First-principles data

When PdFe4Hf (F-43m) (sheared by +4.5% between the [110] and [001] axes) is calculated with MACE-MPA-0 (machine-learned potential) (remark: without LO-TO splitting), the highest zone-center phonon frequency is 254 cm⁻¹.
When NbWS2Se2 (P-6m2) is calculated with HSE06+D3(BJ) (remark: without LO-TO splitting), the highest zone-center phonon frequency is 440 cm⁻¹.
When InAlSb2 (R3m) is calculated with PET-OMAD-S (machine-learned potential) (remark: without LO-TO splitting), the highest zone-center phonon frequency is 310 cm⁻¹.
We ran r2SCAN on Sr2OTe (P4/nmm) (remark: without LO-TO splitting) and found that its highest zone-center phonon frequency is 396 cm⁻¹.
When RbCuSe (I4/mmm) is calculated with MACE-MPA-0 (machine-learned potential) (remark: without LO-TO splitting), the highest zone-center phonon frequency is 325 cm⁻¹.
When Ga2NSb (Pmc21) (at 4 GPa) is calculated with r2SCAN (remark: without LO-TO splitting), the highest zone-center phonon frequency is 592 cm⁻¹.
When Sn2Pb2SSe3 (Pmm2) (uniaxial strain ε = -1.5% along [010]) is calculated with PBEsol (remark: without LO-TO splitting), the highest zone-center phonon frequency is 177 cm⁻¹.
When AuTa3 (Pm-3n) (in the unit cell of Hf3Au) is calculated with HSE06 (remark: without LO-TO splitting), the highest zone-center phonon frequency is 202 cm⁻¹.
We ran PBEsol on CuBiO2 (P6_3/mmc) (remark: without LO-TO splitting) and found that its highest zone-center phonon frequency is 688 cm⁻¹.
When ZrCs2Br5I (I4mm) is calculated with r2SCAN (remark: without LO-TO splitting), the highest zone-center phonon frequency is 224 cm⁻¹.
When TiAuAgLi2S4 (I222) is calculated with r2SCAN (remark: without LO-TO splitting), the highest zone-center phonon frequency is 412 cm⁻¹.
When Ga3BP4 (P-4m2) is calculated with LDA (remark: without LO-TO splitting), the highest zone-center phonon frequency is 637 cm⁻¹.
When GaB3N4 (Pm) (in the unit cell of ScB3N4) is calculated with r2SCAN (remark: without LO-TO splitting), the highest zone-center phonon frequency is 1159 cm⁻¹.
When Sr4S2BrCl3 (Cm) is calculated with PET-MAD-S 1.6 (machine-learned potential) (remark: without LO-TO splitting), the highest zone-center phonon frequency is 239 cm⁻¹.
We ran r2SCAN on CaRbCsClI3 (Imm2) (remark: without LO-TO splitting) and found that its highest zone-center phonon frequency is 272 cm⁻¹.
We ran EAM (force field) on χ-Co3W (remark: without LO-TO splitting) and found that its highest zone-center phonon frequency is 297 cm⁻¹.
When Ni2Ta (Cmmm) is calculated with r2SCAN (remark: without LO-TO splitting), the highest zone-center phonon frequency is 234 cm⁻¹.
We ran HSE06+D3 on vanadium pentafluoride (VF5) (P4/n) (pressure: 3 GPa) (remark: without LO-TO splitting) and found that its highest zone-center phonon frequency is 808 cm⁻¹.
We ran r2SCAN+D4 on delafossite copper aluminum oxide (R-3m) (remark: without LO-TO splitting) and found that its highest zone-center phonon frequency is 780 cm⁻¹. As measured, it has a highest zone-centre phonon of 767.2 cm⁻¹ (rhombohedral delafossite, Raman spectroscopy).
We ran r2SCAN on Sn2SeS3 (R-3m) (-1.2% biaxial strain in the (0001) plane) (remark: without LO-TO splitting) and found that its highest zone-center phonon frequency is 315 cm⁻¹.
When Cs2O (P-3m1) is calculated with r2SCAN+rVV10 (remark: without LO-TO splitting), the highest zone-center phonon frequency is 294 cm⁻¹.
When BaMgAu2V2O8 (P-3) is calculated with PET-OMAD-S (machine-learned potential) (remark: without LO-TO splitting), the highest zone-center phonon frequency is 859 cm⁻¹.
When GaAl4P5 (I-4) (+0.8% biaxial strain in the (001) plane) is calculated with PBEsol (remark: without LO-TO splitting), the highest zone-center phonon frequency is 432 cm⁻¹.
When germanium tetrafluoride (GeF4) (I-43m) (pressure: 2 GPa) is calculated with r2SCAN+D3(BJ) (remark: without LO-TO splitting), the highest zone-center phonon frequency is 758 cm⁻¹.
When CdAu2SiSeTe3 (Cm) is calculated with r2SCAN (remark: without LO-TO splitting), the highest zone-center phonon frequency is 364 cm⁻¹.
We ran r2SCAN on NiAuAg2 (R3m) (remark: without LO-TO splitting) and found that its highest zone-center phonon frequency is 218 cm⁻¹.
We ran r2SCAN on α-PbO2-type titanium dioxide (-0.5% isotropic strain within the (001) plane) (remark: without LO-TO splitting) and found that its highest zone-center phonon frequency is 828 cm⁻¹. Experiment gives unstrained TiO2 (rutile, P42/mnm) a highest zone-centre phonon of 24.78 THz (B2g mode, Raman scattering).
When VS2 (R-3m) (on the lattice of TaS2) is calculated with r2SCAN+rVV10 (remark: without LO-TO splitting), the highest zone-center phonon frequency is 357 cm⁻¹. Measurements on unstrained VS2 (P-3m1) find a highest zone-centre phonon of 390 cm⁻¹ (powder, 5 K, far-infrared absorption in a CsI pellet).
We ran PBEsol on SnPbTe2 (Pmmn) (remark: without LO-TO splitting) and found that its highest zone-center phonon frequency is 106 cm⁻¹. When Pb0.5Sn0.5Te (alloy, cubic rocksalt, Fm-3m) is measured, the highest zone-centre phonon is 41.13 cm⁻¹ (300 K, inelastic neutron scattering).
We ran SevenNet-l3i5 (machine-learned potential) on RhMoW6 (Cmmm) (remark: without LO-TO splitting) and found that its highest zone-center phonon frequency is 215 cm⁻¹.
When cobalt monogermanide (CoGe) (P6/mmm) is calculated with PBEsol (remark: without LO-TO splitting), the highest zone-center phonon frequency is 373 cm⁻¹.
When LiBa2O2Br (R-3m) is calculated with r2SCAN+D4 (remark: without LO-TO splitting), the highest zone-center phonon frequency is 818 cm⁻¹.